Crystal	Space group	System	observed	Theory	Remark	Result
AgAu2Zn (10-10)	R-3m	8.4 Å thick layer	-	r²SCAN+SOC	doubtful: the cells may differ in a second way, such as a distortion that only some of them made, so their differences needn't come from the stated change	electronic DOS in a window of about ±0.2 eV centered on the Fermi energy 0.267 states/eV per atom
Ti6Rh7Al16	Fm-3m	neutral Rh-on-Ti antisite, 29-atom cell, from the pure elements	-	vdW-DF2	-	ΔE_f -0.55 eV
Co2AgSn4	R-3m	(10-11) surface, 10.7 Å film	-	LDA	doubtful: it includes the strain energy of another functional's geometry	E_surf 1.19 J/m²
Zn8S3Se5	R3m	neutral S vacancy (site 1 of 3), 48-atom cell	-	DD-r²SCANH+SOC	-	computed maximum bandgap in the neighbourhood of the Fermi energy 2.356 eV; computed HOMO-LUMO energy gap ΔE_HL 2.356 eV
Ba2N3P (1 1 0)	Cmcm	5.5 Å thick layer	-	r²SCAN	-	E_surf 0.85 J/m²
Sr3ScRhO6	R-3c	La substituting for Sr, 1 in 12	-	GGA-PBEsol	-	computed maximum bandgap in the neighbourhood of the Fermi energy 1.849 eV; computed HOMO-LUMO energy gap ΔE_HL 0.000 eV
InSbTe3	Pnma	two-dimensional structure, 1-layer	-	BEEF-vdW	-	electron affinity χ 4.39 eV
Al2Pd7Sr3	C2/m	neutral Sr vacancy (16-fold site), 36 atoms per supercell, pure elements as reference	-	HSE	doubtful: it includes the strain energy of another functional's geometry	ΔE_f 1.55 eV
Ag2LaO4	I41/a	neutral O interstitial, 28 atoms per supercell, pure elements as reference	-	MACE-MPA-0 (machine-learned potential)	-	ΔE_f 3.07 eV
AgPd8Zn2	C2/m	neutral Ag-on-Pd antisite defect (site 1 of 4), calculated in a cell of 33 atoms	-	HSE	-	electronic DOS in a window of about ±0.4 eV centered on the Fermi energy 0.395 states/eV per atom
InMg2Rh3 (1 1 0)	P4/mmm	8.9 Å thick layer	-	HSE	doubtful: it includes the strain energy of another functional's geometry	E_surf 1.61 J/m²
Fe16GaIn	C2/m	-	-	HISS	-	electronic DOS in a window of about ±0.4 eV centered on the Fermi energy 0.272 states/eV per atom; spin polarisation of the electronic states near the Fermi level -31.85 %; highest spin magnetic moment among all atomic sites 3.027 μ_B
CGe2Mo2Y2	-	film, in (100) orientation,, thickness: approx. 9 Å, indexing: ordered cell, substitution: Cr for outermost Mo	-	HSE	-	electronic DOS in a window of about ±0.2 eV centered on the Fermi energy 0.334 states/eV per atom; spin polarisation of the electronic states near the Fermi level -33.75 %; highest spin magnetic moment among all atomic sites 3.012 μ_B
pyrite-type FeTe2	Pa-3	-	FeTe2 (Pnnm): volume 21.44 Å³/atom (diffraction)	r²SCAN	-	atomic volume 20.6 Å³/atom
AsN2S2Y6	C2/m	Ti at the Y position (site 1 of 2), site fraction 1/24	-	r²SCAN	-	substitutional energy 1.68 eV
Co3NiPd (0 1 0)	Cmcm	11.2 Å thick layer	-	GGA-PBEsol	-	electronic DOS in a window of about ±0.2 eV centered on the Fermi energy 0.854 states/eV per atom; spin polarisation of the electronic states near the Fermi level -62.84 %; highest spin magnetic moment among all atomic sites 1.811 μ_B
O8Sn3Sr2	C2/m	-	-	N12	-	atomic volume 14.8 Å³/atom
discandium trisulfide	P-3m1	two-dimensional structure, 1-layer	-	rev-vdW-DF2	-	electron affinity χ 5.23 eV
FrCrN2	Fd-3m	Mn substituting for Cr, 1 in 8	-	rMS-RPBEl	-	electronic DOS in a window of about ±0.4 eV centered on the Fermi energy 0.392 states/eV per atom
Mg4Au2In	R-3m	(10-11) surface, 7.9 Å film	-	r²SCAN+SOC	doubtful	electronic DOS in a window of about ±0.2 eV centered on the Fermi energy 0.318 states/eV per atom
HfZrSSe3	Cm	sheet, 1 layer	-	rev-vdW-DF2	-	formation energy per atom -1.38 eV per atom
CaSn2	R-3m	-	-	GGA-PBEsol	-	electronic DOS in a window of about ±0.2 eV centered on the Fermi energy 0.219 states/eV per atom; mean Fermi velocity ⟨v_F⟩ 4.725 10⁵ m/s; G_Hill 26.94 GPa; polycrystalline Young's modulus (Hill) 66.30 GPa; elastic tensor component C11 74.35 GPa; elastic tensor component C12 25.55 GPa
PbRu2ZrO6	R3	neutral Zr vacancy, 40-atom cell	-	GGA-PBEsol	-	electronic DOS in a window of about ±0.4 eV centered on the Fermi energy 0.635 states/eV per atom; spin polarisation of the electronic states near the Fermi level -14.27 %; total spin moment per cell 5.743 μ_B; highest spin magnetic moment among all atomic sites 0.725 μ_B
Nb3Si2	P4/mbm	-	-	r²SCAN	-	formation energy per atom -0.71 eV per atom